Calculated properties

crystal; space group; case; method; remark; result; observed
Ca₃Bi₃As₂PSe₂S; No. 1; -; r²SCAN; -; volume per atom 26.4 A^3/atom; -
Ga₂Al₃As₃Sb₂; No. 44; (100)-oriented surface, 8.3 Å film; PBEsol; -; surface energy γ 0.66 J/m^2; -
α-Nb₃Br₈; -; -; rVV10; -; volume per atom 26.3 A^3/atom; Nb3Br8 (R-3m): volume 25.64 Å³/atom (diffraction)
CsGaSe₂ (cesium gallium selenide); No. 15; point defect Va_{Cs}×, 32-atom cell; r2SCAN+D3(BJ); -; "calculated largest gap near E_F 2.978 eV; calculated ε(lowest unoccupied) − ε(highest occupied) 0.000 eV"; -
CaAg₂GeS₄; No. 23; (100)-oriented surface, 6.8 Å film; HSE06; -; calculated direct gap E_g,dir 2.293 eV; -
intermetallic MgAuZn₂; No. 119; (100)-oriented surface, 6.1 Å film; HSEsol+SOC; doubtful; DOS within ~0.2 eV of E_F 0.330 states/eV per atom; -
TiWB₂ (titanium tungsten boride); No. 38; point defect Va_{B}× (site 1 of 2), 28-atom cell, from the pure elements; optB86b-vdW; doubtful: it includes the strain energy of another functional's geometry; energy of formation 2.98 eV; -
LiH3O2; C2/m; N substituting for O (3-fold site), 1 in 16; r2SCAN+D3(BJ); -; "cell spin magnetic moment 1 Bohr magnetons; largest atomic spin magnetic moment 0.169 Bohr magnetons"; -
double perovskite La₂ZnPtO₆; -; -; MACE-MPA-0+D3(BJ) (machine-learned potential); -; volume per atom 12.8 A^3/atom; -
intermetallic TiIrCo₂; No. 123; point defect Hf_{Ti}, 1 in 8; MVS; -; DOS within ~0.4 eV of E_F 1.188 states/eV per atom; -
MgMnSi; P4/nmm; -; r²SCAN; doubtful; "isotropic shear modulus μ (Hill approximation) 58.57 GPa; polycrystalline Young's modulus (Hill) 139.2 GPa; c11 140.0 GPa; c12 34.55 GPa; c13 38.51 GPa; c33 170.2 GPa"; -
Ag₂MnGeS₄; No. 82; point defect P_{S}, 1 in 16; PBEsol; -; energy of substitution 1.21 eV; -
intermetallic ScAg₂In; No. 225; point defect Au_{Ag}, 1 in 16; r²SCAN; -; "lattice parameter a 6.740 Å; mean distance between the dopant and its 8 nearest neighbours 2.897 Å; relative change in mean atomic volume 0.020 %"; -
Ca₄Bi₂AsPO₁₂; No. 8; -; PBEsol; -; static ε_r 12.4; -
intermetallic Sc₂HfRu₃; No. 123; point defect Sc_{Hf}×, 24-atom cell, from the pure elements; PBEsol; -; energy of formation 0.70 eV; -
intermetallic RhPt; No. 166; (101̄1)-oriented surface, 7.0 Å film; PBEsol; -; surface energy γ 2.37 J/m^2; -
intermetallic ZrPtZnIn; -; film, in (110) orientation,, about 9 Å thick, with Cd for the outermost In; HSEsol; doubtful: this k-mesh is coarse for a metal; work function Φ 4.46 eV; -
PtPdTe₃S; No. 156; atomically thin sheet, 1 layer; r2SCAN+rVV10; doubtful: the average over energy may be far from the value at the Fermi level itself, and can even change the other way; DOS within ~0.2 eV of E_F 0.540 states/eV per atom; -
L12 TaRh3; Pm-3m; Na substituting for Ta, 1 in 8; r²SCAN; -; DOS within ~0.4 eV of E_F 0.659 states/eV per atom; -
Sc₃SiTe₂; No. 12; point defect Ge_{Si}, 1 in 6; HSE06; -; energy of substitution -0.31 eV; -
intermetallic Mg₃RuZn₈; No. 156; point defect Sn_{Mg} (next to 1 Mg, 3 Ru and 12 Zn), 1 in 9; HSE06; -; energy of substitution 1.06 eV; -
Rb₂LiAs (rubidium lithium arsenide); No. 63; (010)-oriented surface, 16.4 Å film; PBEsol; -; valence band maximum below the vacuum level 2.53 eV; -
MgHfO₃ (magnesium hafnium oxide); No. 148; -; r2SCAN+D3(BJ); -; E_form -3.45 eV per atom; -
ScInN₂ (scandium indium nitride); No. 26; (010)-oriented surface, 18.3 Å film; HISS; -; calculated direct gap E_g,dir 3.282 eV; -
Sc₄O (scandium oxide); No. 221; point defect Oᵢ×, 35-atom cell; TM; -; DOS within ~0.4 eV of E_F 1.313 states/eV per atom; -
Li₂PbO₃ (lithium lead oxide); -; film, in (010) orientation,, about 14 Å thick, with Sn for the outermost Pb; HSE06; -; calculated band gap 2.38 eV; -
intermetallic YNi₄GaAl₂; No. 166; (112̄0)-oriented surface, 4.0 Å film; optPBE-vdW; -; DOS within ~0.2 eV of E_F 0.721 states/eV per atom; -
Ca₃Ni₄Si₄ (calcium nickel silicide); No. 217; point defect Va_{Ca}×, 33-atom cell; rMS-RPBEl; -; DOS within ~0.4 eV of E_F 0.510 states/eV per atom; -
MoGe₂O₆; No. 15; (001)-oriented surface, 7.9 Å film; r²SCAN; -; surface energy γ 0.75 J/m^2; -
Hf₃Zn₃N (hafnium zinc nitride); No. 227; point defect Nb_{Hf}, 1 in 12; HISS; -; DOS within ~0.4 eV of E_F 0.432 states/eV per atom; -
intermetallic Sr₂Ag₃ZnAl₄; No. 21; point defect Mg_{Ag} (4-fold site), 1 in 9; PBEsol; -; energy of substitution 0.45 eV; -
intermetallic InNiSn; No. 216; point defect Sn_{In}×, 24-atom cell; HSE06; -; DOS within ~0.4 eV of E_F 0.295 states/eV per atom; -